DFT results

| Crystal | Space group | Case | Functional | Remark | Result | experiment |
|---|---|---|---|---|---|---|
| CdSnO₃ (cadmium metastannate) | R32 | -1.5% biaxial strain in the (11-20) plane | PBE | - | cell volume per atom 13 Å³/atom | - |
| SrAl2TiO6 | P4/mmm | - | PBEsol | - | θ_D from elastic constants 794.3 K | - |
| ordered MgGe₀.₅Si₀.₅N₂ | I-4 | at 10 GPa | PBEsol | without LO-TO splitting | ω_max(Γ) 856 1/cm | - |
| AlTaO4 | P-4m2 | - | PET-MAD-S 1.6+D3(BJ) (machine-learned potential) | - | cell volume per atom 10 Å³/atom | AlTaO4 (C2/m): volume 11.73 Å³/atom (diffraction) |
| Hf₂ZrSnO₈ | R3m | - | PBE | - | ΔE_f -2.9 eV per atom | - |
| NaCl-type gallium(III) phosphide | - | - | SevenNet-l3i5 (machine-learned potential) | without LO-TO splitting | ω_max(Γ) 117 1/cm | GaP (F-43m): highest zone-centre phonon 364.2 cm⁻¹ (far-infrared ellipsometry) |
| MoSiC₂ | P3m1 | - | r²SCAN | without LO-TO splitting | ω_max(Γ) 777 1/cm | - |
| ordered MgSi₀.₅Ge₀.₅O₃ | R3 | - | r²SCAN | - | cell volume per atom 9 Å³/atom | - |
| rock salt titanium mononitride | - | +2% biaxial strain in the (001) plane | MEAM (force field) | - | strain energy 15.61 meV atom⁻¹; avg. in-plane stress (+ = tension) 12.52 GPa | - |
| Ga2PAs | Pmn21 | - | GFN1-xTB (tight binding) | - | bulk modulus K 63 GPa | - |
| BaPb₃ | R-3m | - | PBEsol | - | D(E) averaged from about 0.4 eV below to about 0.4 eV above E_F 0.473 states/eV per atom | - |
| GeS | R3m | -1.5% biaxial strain in the (0001) plane | LDA | - | strain energy 3.445 meV atom⁻¹; avg. in-plane stress (+ = tension) -1.913 GPa | - |
| BaGd | Pm-3m | -2% biaxial strain in the (001) plane | PBE | - | total magnetic moment per atom 3.9 μB/atom | - |
| InGaAlAs3 | P3m1 | - | BLYP | - | cell volume per atom 27 Å³/atom | - |
| Co₆GeSi₅ | Pmm2 | -2.25% uniaxial strain along [001] | PBEsol | - | total magnetic moment per atom 0.2 μB/atom | - |
| SnHgSe₂ | R-3m | - | PBE | - | lowest q = 0 optical phonon frequency ν_opt (minus sign if imaginary) 57.44 1/cm | - |